Simulation summary

Calculations on Ca3LaSb3 (R3c) with r2SCAN+rVV10 yield a magnetic moment of 0.00 μ_B/atom.

Calculations on PaTe2 (P-3m1) with r2SCAN+rVV10 (remark: the magnetic order is undecided) yield a magnetic moment of 0.00 μ_B/atom.

Calculations on BiPtO4 (C2/m) with r2SCAN+rVV10 yield a magnetic moment of 0.00 μ_B/atom.

With r²SCAN, we obtain for Co3ZnGa3 (Pmm2) a magnetic moment of 0.01 μ_B/atom.

Calculations on NbNi3Se5 (C2/m) with r2SCAN+rVV10 yield a magnetic moment of 0.00 μ_B/atom.

With r2SCAN+rVV10, we obtain for LiBaLaTeO6 (R3) a magnetic moment of 0.00 μ_B/atom.

With r²SCAN, we obtain for MnFe2Pd (P4/mmm) a magnetic moment of 2.50 μ_B/atom.

Calculations on Cr2CuAs2 (P21/m) with r2SCAN+rVV10 (remark: the magnetic order is undecided) yield a magnetic moment of 0.30 μ_B/atom.

Calculations on TaReIr (I4_1/amd) with r²SCAN yield a magnetic moment of 0.00 μ_B/atom.

In experiments on FeNi2 (alloy, Fm-3m), the saturation moment per atom is 1.444 μB (2 K, SQUID). Calculations on FeNi2 (Cmmm) with r²SCAN yield a magnetic moment of 1.47 μ_B/atom.

Calculations on SrCaRe2O6 (Pmc2_1) with HSE06 yield a magnetic moment of 0.00 μ_B/atom.

With r²SCAN, we obtain for Sr4CoN3 (Cmmm) a magnetic moment of 0.00 μ_B/atom.